At the GFN1-xTB (tight binding) level, monoclinic ordered Sn0.25Si0.625Ge0.125 [Pm] shows a cell volume per atom of 25 Å³ per atom.
At the PBEsol level, In4P3N [P-43m] shows a D(E) averaged from about 0.4 eV below to about 0.4 eV above E_F of 0.140 states/eV per atom, a maximum zone-centre vibrational frequency of the computational cell of 428.5 1/cm and a mixing energy relative to InP and InN in the F-43m structure of 95.88 meV atom⁻¹.
At the PBEsol level, rhombohedral HfTi2Se6 [R-3] (remark: doubtful: it includes the strain energy of another functional's geometry) shows an E_form of -1.2 eV atom⁻¹.
According to GW (G₀W₀@r2SCAN), orthorhombic Cd2ZnSe3 [Cmc21] has a calculated energy band gap of 1.8 eV. When Cd2ZnSe3 (alloy, P63mc) is measured, the band gap is 1.99 eV (295 K, photoluminescence).